Simulation summary

orthorhombic lead orthosilicate (Pnma) by SevenNet-0 (machine-learned potential) -> V/N 16.2 Å3/atom; vs expt.: Pb2SiO4 (C2): volume 16.01 Å³/atom (diffraction)
monoclinic LiIn2S3I (Cm), at the lattice parameters of LiIn2Se3I by HSE06 hybrid DFT -> mean NN distance 2.535 angstrom, mean first-shell distance at the S site 2.536 angstrom
trigonal Na2CdSTe (P3m1) by DFT (PBEsol) -> electron effective mass m* 0.13 mₑ
BeO (Fm-3m) by PET-MAD-S 1.6 (machine-learned potential) -> V/N 5.9 Å3/atom; vs expt.: BeO (P63mc): volume 6.90 Å³/atom (diffraction)
Ti4PtNiAl6 (Imm2) by OFR2 (remark: doubtful: it includes the strain energy of another functional's geometry) -> E_f -0.55 eV atom⁻¹
orthorhombic Cr2S2ClI (Pmm2) by SCAN+rVV10 (remark: doubtful: it includes the strain energy of another functional's geometry) -> E_f -1.14 eV atom⁻¹
rhombohedral RbLaSe2 (R-3m) by HSE06 hybrid DFT -> compression modulus 33 GPa
monoclinic Ba2Ca2Au4BiSb3 (Cm) by PET-MAD-S 1.6 (machine-learned potential) -> E_f -0.97 eV atom⁻¹